r2SCAN+D3(BJ) gives AgAlS2 (P3m1) (-0.5% biaxial strain in the (10-10) plane) an E_strained − E_unstrained of 0.518 meV/atom and an avg. in-plane stress (+ = tension) of -0.927 GPa.
M11-L gives Cu2GeS2Se (Imm2) (+1% biaxial strain in the (001) plane) a calculated band-gap energy of 0.00 eV.
optB88-vdW predicts that Mg2PbSiSb4 (I-4, #82) ((001) biaxial strain, ε = +0.8%) has an E_strained − E_unstrained of 0.577 meV/atom and an avg. in-plane stress (+ = tension) of 0.344 GPa.
PBEsol gives Zr2Ag (Immm, #71) an E_form of -0.12 eV atom⁻¹.
LDA predicts that rhombohedral LaNiO3 (remark: doubtful: it includes the strain energy of another functional's geometry) has an E_form of -2.51 eV atom⁻¹.
rVV10 predicts that Ti3SeO5 (P31m, #157) has a directionally averaged hole effective mass (harmonic mean) of 1.557 m_e.
LDA gives MgTi2B6 (P6/mmm) (on the lattice of MgSc2B6) a calculated band-gap energy of 0.00 eV.
r2SCAN+D3(BJ) predicts that α-N (Pa-3) (at 3 GPa) (remark: without LO-TO splitting) has an ω_max(Γ) of 2429 cm^-1. Experimentally, N2 (Pa-3) at ambient pressure has a highest zone-centre phonon of 2328 cm⁻¹ (Raman).
r2SCAN gives Sr2InTaO6 (Fm-3m, #225) (at the lattice parameters of Sr2FeTaO6) (remark: without LO-TO splitting) an ω_max(Γ) of 984 cm^-1.
r2SCAN+D3(BJ)-ATM predicts that Na2ScSbTe4 (P2/m) (remark: doubtful: it includes the strain energy of another functional's geometry) has an E_form of -0.98 eV atom⁻¹.
optB88-vdW predicts that W2N (P63/mmc) has an electronic density of states near the Fermi level (within about 0.2 eV) of 0.674 states/eV per atom.
LDA predicts that cesium dichlorobromide (P63/mmc, #194) has a CBM effective mass of 1.70 m_e.
PET-OMat-S (machine-learned potential) gives Ga2AlBN4 (P-42m, #111) a volume per atom of 9.8 A^3/atom.
EAM (force field) gives Ti4MoPt (P4/mmm) a volume per atom of 16.9 A^3/atom.
r2SCAN+SOC gives LaPt2AgSi2 (P-3m1, #164) a volume per atom of 18.7 A^3/atom.
r2SCAN gives Sn6Se2TeS3 (C2, #5) an E_form of -0.37 eV atom⁻¹.
PBEsol predicts that LaCu2GeSi (I4mm, #107) has a volume per atom of 17.1 A^3/atom.
r2SCAN predicts that RhPdZnAl (P4mm, #99) (pressurized to 3 GPa) has a volume per atom of 13.4 A^3/atom.
r2SCAN gives GaO (F-43m) a volume per atom of 13.6 A^3/atom.
WC gives BaCdAl (I4/mmm, #139) (at the lattice parameters of BaMgAl) an electronic density of states near the Fermi level (within about 0.2 eV) of 0.658 states/eV per atom.
PBEsol predicts that Ge7STe6 (R-3m, #166) (remark: doubtful: the gap is so narrow that the bands may be crossed or inverted) has a calculated band-gap energy of 0.10 eV.
optPBE-vdW gives Cs3RbS2 (P-4m2) a θD from elastic constants of 122.1 K.
MACE-MPA-0 (machine-learned potential) gives TiVCr4 (F-43m) a B0 of 182 GPa.
r2SCAN gives BeAg2GeO4 (I-4, #82) a volume per atom of 11.8 A^3/atom.
HSE06 gives GaSbO3 (R3m, #160) (pressurized to 1.5 GPa) a calculated band-gap energy of 4.26 eV.
HSE06 predicts that yttrium(III) telluride (Fddd, #70) (remark: without LO-TO splitting) has an ω_max(Γ) of 190 cm^-1.
PET-MAD-S 1.6 (machine-learned potential) gives yttrium fluorosulfide (P63mc, #186) an E_form of -3.29 eV atom⁻¹.
PBEsol predicts that L12 PdCu3 (Pm-3m) has an E_form of -0.09 eV atom⁻¹.
M06 predicts that LiAgS (Pmn21, #31) has a calculated band-gap energy of 2.84 eV.
HSE06 predicts that SrRhO6I (P312) has a calculated band-gap energy of 3.29 eV.
r2SCAN+SOC gives Ta2Nb7 (C2/m, #12) an electronic density of states near the Fermi level (within about 0.2 eV) of 1.400 states/eV per atom.
rVV10 predicts that TiMo3S4Te4 (P3m1, #156) (under uniaxial strain of -1% in the [11-20] direction) has a volume per atom of 22.5 A^3/atom.